DFT results

Ga3AlP4 in P-43m; HSE06; computed band gap: 2.29 eV
Zr5SiSb3 in P6_3/mcm, (21-30) surface plane; r2SCAN+rVV10; work function Φ: 4.01 eV
ZrRh3Ge2 in P6_3/mmc, (10-14) surface plane; r²SCAN; surface energy σ: 1.74 J/m²
Sr4Al6O12Se in I-43m; HSE06; computed band gap: 4.12 eV
InMo3Te3 in P6_3/m; r²SCAN; density ρ: 7.10 g/cm³; energy relative to the most stable decomposition products: -4 meV per atom; cohesive energy E_c: 4.02 eV atom⁻¹
Pb2MgO5 in Cmcm, Cu(Mg); the study of a defect (r2SCAN, against HSE06's band edges); defect formation energy for a midgap Fermi level, minimized over the allowed atomic chemical potentials: -0.21 eV; defect formation energy E_f (most stable site, E_F at mid-gap, growth conditions favoring the defect): -0.21 eV
Tm2GeI2 in R-3m; r2SCAN+rVV10 (remark: 4f levels left out); computed band gap: 0.35 eV
Mg6Sn2Ge in P-3m1, (0001) surface; RPBE; RPBE ΔE_ads(*H): 0.72 eV
half-Heusler ScRhTe; r2SCAN+rVV10; atomic volume: 20.4 Å³ per atom
Ag2NiMnO4 in P2/m, neutral Mn vacancy; r2SCAN+U; change in net magnetic moment per vacancy: 0.64 μ_B
InGaAl2O6 in C2/m, (100) surface plane; r2SCAN+rVV10; ionization potential (semilocal DFT): 6.93 eV; EA (semi-local DFT): 3.73 eV
CaAl2O4 in P21/m; a hybrid's calculation of manganese's light (HSE06 ΔSCF on r2SCAN+U's structure, scaled to measurement); E_em(Mn²⁺): 1.826 eV
GdTa3O9 in P21/m, neutral O vacancy, O-rich; r²SCAN; formation enthalpy: 6.34 eV
Ca2RhCu3 in R-3m; r²SCAN; rigidity modulus: 37 GPa; Young's modulus of elasticity: 98 GPa
Sr16MgZn7P16 in P1; HSEsol; atomic volume: 24.8 Å³ per atom
CrTaO4 in I4_1md; r2SCAN+U; net spin moment: 0.00 μB/atom
RbYSe2 in P6_3/mmc; the study of doping limits (r2SCAN, against HSE06's band edges); n-type doping limit below the conduction band minimum: -0.83 eV; Fermi-level limit for hole doping, measured upward from the top of the valence band: -0.35 eV
spinel Ni2GeO4; r2SCAN, with the LDA for the positron; positron bulk lifetime τ_b: 128 ps
alpha-Sr2GeN2, nonmagnetic calculation; r²SCAN; ΔH_f: -0.82 eV atom⁻¹
Dy2ScNbO7 in Imma; HSE06 (remark: without spin-orbit coupling); min[E_CB2(k) − E_CB1(k)] for k near the CBM (HSE06, up to 5 eV): 0.10 eV
BaSr3Bi2O in I4mm; HSE06 with spin-orbit coupling where it matters, at 300 K; conduction-band DOS effective mass from HSE06: 0.27 m_e
Ag(NO3)2 in C2/c; r2SCAN+rVV10; B_0: 27 GPa
NaSrHg in I4/mmm; r2SCAN+rVV10; net spin moment: 0.00 μB/atom
CeFeB4 in Pbam, (211) surface; r²SCAN (remark: on (211), with the saddle 0.24 eV below the gas); r2SCAN activation energy for NH3 dissociation from the gas phase: 0.00 eV
GdNi4In in F-43m; r²SCAN; atomic volume: 14.4 Å³ per atom
Ca2MgBi2 in Cmc2_1; HSE06; computed smallest valence-to-conduction band separation at the same k-point: 1.01 eV
Pd16CdSi15 in Cm; r²SCAN; ΔH_f: -0.50 eV atom⁻¹
BaSn3O4 in P-62c; HSE06; computed band gap: 2.56 eV
AgCd2GaS4 in I-42m; r²SCAN; computed smallest valence-to-conduction band separation at the same k-point: 1.45 eV [measured: AgCd2GaS4 (Pmn21): band gap 2.28 eV (single crystal, 297 K, optical absorption edge)]
Ca3Ga3Si2 in Cmcm, (041) surface plane; r²SCAN (remark: perhaps lowered by a distortion); surface energy σ: 0.78 J/m²
PdSbTe in P213, face: (1 0 0); r²SCAN (remark: on (100)); potential of zero charge (r2SCAN): 0.02 V; r²SCAN electrical double-layer capacitance: 14.3 μF/cm²
rock-salt SrSe; G0W0 with spin-orbit coupling; computed band gap: 3.89 eV [measured: optical gap 3.73 eV (NaCl type, 300 K, absorption edge)]